First-principles data

r2SCAN predicts that Ag2 Mg2 Sr1 [I4/mmm, no. 139] has a mean atomic volume of 25.2 Å3/atom.
r²SCAN+rVV10 gives Ag2ICl [I-42d] a mean atomic volume of 30.0 Å3/atom.
r²SCAN+rVV10 predicts that F12 Sb2 Xe1 [P2₁, no. 4] has a mean atomic volume of 16.4 Å3/atom.
r2SCAN predicts that Ca2 P1 Pt1 [Amm2, no. 38] has a mean atomic volume of 22.9 Å3/atom.
r²SCAN+U predicts that Cu1 O2 Pt1 [Pmmm, no. 47] has a mean atomic volume of 11.9 Å3/atom.
r²SCAN+rVV10 gives Cr1 Na3 Pu2 Te6 [C2/m, no. 12] a mean atomic volume of 30.4 Å3/atom.
r2SCAN predicts that Ag2 Ge2 Sr1 [I4/mmm, no. 139] has a mean atomic volume of 21.5 Å3/atom. Experiment gives it a volume of 21.49 Å³/atom (diffraction).
r2SCAN gives LaCuAu4Al2 [R-3m] a mean atomic volume of 18.9 Å3/atom.